First-principles data

Experimentally, Ga0.5Al1.5O3 (alloy, R-3c) has a band gap of 7.88 eV (film, XPS energy-loss onset). Within HSE06@PBE, ordered Ga$_{0.5}$Al$_{1.5}$O$_3$ in Cm is found to have a theoretical electronic band gap of 5.37 eV.